- Si2(CN2)N2 (space group Pba2): DFT-HSE06 computed minimum direct energy gap 5.95 eV
- Na4FeO4 (space group P-1): the spin-polarised Bethe-Salpeter equation (on G0W0's levels from HSE06) lowest ligand-field (d→d) transition energy in the Bethe-Salpeter approach 0.70 eV
- zirconium(IV) molybdate (space group C2/m): DFT-HSE06 computed minimum direct energy gap 4.39 eV
- sulvanite-type Cu3NbTe4: Boltzmann equation in r2SCAN r2SCAN BTE coherent share of κ_lat at room temperature 0.98 %, κph anisotropy ratio (max/min, 300 K, r2SCAN-BTE) 1.00, lattice thermal conductivity along the least conductive direction at room temperature (BTE, r2SCAN) 5.01 W m⁻¹ K⁻¹, mean phonon Γ/ω (r2SCAN, 300 K) 1.1 %, average κL (r2SCAN, 300 K) 5.01 W m⁻¹ K⁻¹
- CaSn4Te5 (space group R-3m), temperature: 900, bands: hse06, carriers: electrons, doping: 19: AMSET without the carriers' screening of phonons (r2SCAN's bands fitted to HSE06's, with spin-orbit coupling) AMSET-calculated electron mobility μe at 900 K 25 cm2/V·s, AMSET electron mobility along the second-best axis at 900 K 36 cm2/V·s, fraction of electron scattering due to polar phonons in the pure crystal at 900 K 94 %, intrinsic electron–polar-phonon scattering rate at 900 K 169.6 per ps, AMSET carrier mobility at an n-type doping level of 10¹⁹ cm⁻³ and T = 900 K 23 cm2/V·s, electrical conductivity at an electron concentration of 10¹⁹ cm⁻³ and 900 K (AMSET) 40 S/cm
- willemite-type zinc orthogermanate: DFT-HSE06 static k value 7.2; vs expt.: static permittivity 7.02 (polycrystal, infrared dispersion analysis)
- B-type scandium sesquioxide (space group C2/m): DFT-HSE06 computed band-gap energy 5.23 eV; vs expt.: Sc2O3 (bixbyite, Ia-3): band gap 6.3 eV
- Mg2NbN3 (space group P21/c), temperature: 300: DFT-r2SCAN maximum directional lattice thermal conductivity at room temperature from the Boltzmann transport equation with r2SCAN 7.37 W m⁻¹ K⁻¹, average lattice thermal conductivity κL at room temperature without isotope scattering (Boltzmann transport equation, r2SCAN) 6.89 W m⁻¹ K⁻¹, r2SCAN BTE 4ph share of heat-carrying phonon scattering at room temperature 6.5 %, thermal-conductivity-weighted median phonon mean free path at room temperature from r2SCAN BTE calculations 58.2 nm, phononic thermal conductivity κph parallel to the crystallographic a axis at room temperature from the BTE at the r2SCAN level 6.47 W m⁻¹ K⁻¹, κph(300 K) parallel to b from the Peierls–Boltzmann equation at the r²SCAN level 7.37 W m⁻¹ K⁻¹
- SrMg2As2 (space group P-3m1): the Wannier-Mott model (on r2SCAN's masses and permittivity) (remark: by the Wannier-Mott model) computed exciton binding energy included in the optical gap 0.02 eV
- TiVS3 (space group P2_1/m): DFT-r2SCAN incompressibility 68 GPa
- Ta13W3 (space group Amm2): r2SCAN+rVV10 incompressibility 222 GPa
- vanadium(III) nitride (space group Fm-3m): DFT-PBEsol net magnetization 0.00 Bohr magnetons per atom